MACE-MPA-0 (machine-learned potential) run on ordered MgSn0.5Si0.5N2 (space group I-4, tetragonal), -1% [001] uniaxial strain finished: energy relative to the unstrained structure = 0.403 meV per atom, tension-positive uniaxial stress = -0.995 GPa
PBEsol run on anti-ThCr2Si2-type Gd2BiO2, [100]–[001] shear strain: +3% finished: density of electronic states g(E) within roughly 0.2 eV on either side of the Fermi level = 0.140 states/eV per atom, spin polarization around the Fermi energy = -10.76 %, maximum local spin moment = 6.829 μ_B, energy relative to the unstrained structure = 1.470 meV per atom, σ_shear = 0.777 GPa
MACE-MPA-0 (machine-learned potential) run on Mo6RhPd (space group Pm-3, cubic) (remark: without LO-TO splitting) finished: ω_max(Γ) = 173 cm^-1
PBEsol run on Hg5Zn2Se3Te4 (space group R3m, rhombohedral) finished: ΔE_f = -0.23 eV atom⁻¹
PBEsol run on Pd2NiSiGe2 (space group P-4m2, tetragonal) finished: V/N = 14.5 Å³/atom
PET-OMAD-S (machine-learned potential) run on Zr6AuSn (space group Pm-3, cubic) finished: polycrystalline P-wave velocity = 4.516 km s⁻¹, transverse sound velocity v_t of the polycrystalline aggregate = 2.405 km s⁻¹, Debye temperature Θ_D from the average sound velocity = 290.9 K
PET-OMat-S (machine-learned potential) run on HfTi2Si3 (space group P-1, triclinic) (remark: without LO-TO splitting) finished: ω_max(Γ) = 457 cm^-1
PET-OMat-S (machine-learned potential) run on Ge-III, +1.5% isotropic strain within the (100) plane finished: V/N = 22.2 Å³/atom [lab value: unstrained Ge (P43212): volume = 20.45 Å³/atom (diffraction)]
LDA run on AgHf2N3 (space group P-3m1, trigonal) finished: conduction-band effective mass = 0.68 mₑ
CHGNet 0.3.0 (machine-learned potential) run on Ba2BiTaO6 (space group R-3, rhombohedral), [1-100]–[0001] shear strain: +3.6% finished: energy relative to the unstrained structure = 1.139 meV per atom, σ_shear = 1.020 GPa
MACE-MPA-0 (machine-learned potential) run on CaFeSi2 (space group Cmcm, orthorhombic), under an applied pressure of 10 GPa finished: V/N = 15.8 Å³/atom
r²SCAN run on TiCl3, sheet, +1% uniaxial strain along a shortest lattice vector finished: conduction band minimum below the vacuum level = 5.23 eV